Pb₅S₂I₆ (space group C2/m); B3LYP (remark: it relaxed far from the starting structure); theoretical least direct gap 3.15 eV; vs measured: optical gap = 2.0 eV (approximate value, reflection spectra)
TeCl4 (space group C2/c); DFT (LDA); theoretical least direct gap 2.83 eV
RbPb2Cl5 (space group P21/c); B3LYP; theoretical least direct gap 4.88 eV; vs measured: band gap = 4.83 eV (monoclinic)
alpha-NaSbS₂; optB86b-vdW; theoretical least direct gap 0.79 eV; vs measured: NaSbS2 (alloy, Fm-3m): smallest direct gap = 2.0 eV (film, optical absorption)
α-CoI₂, using the Hubbard-U-corrected r2SCAN-rVV10 structure; DFT-HSE06; theoretical least direct gap 2.71 eV
SbTeI (space group C2/m); r2SCAN-L; theoretical least direct gap 1.30 eV
B1 KF; revTPSS; theoretical least direct gap 6.44 eV; vs measured: band gap = 10.9 eV
A15 SnV₃; HSEsol; theoretical least direct gap 0.41 eV
InSmBa₂Te₅ (space group Cmc2₁), structure relaxed with r2SCAN+rVV10; DD-r2SCANH (remark: 4f levels left out); theoretical least direct gap 1.62 eV
ZnSc2S4 (space group Fd-3m); revPBE; theoretical least direct gap 0.68 eV; vs measured: optical gap = 2.1 eV (spinel, optical absorption)
skutterudite CoAs3 (space group Im-3), on the r2SCAN structure; r2SCANh; theoretical least direct gap 0.64 eV; vs measured: band gap = 0.18 eV (skutterudite, polycrystal, hot-pressed, resistivity)
Ni₃TeO₆ (space group R3); BEEF-vdW; theoretical least direct gap 0.76 eV; vs measured: band gap = 2.6 eV (single crystal, optical transmittance)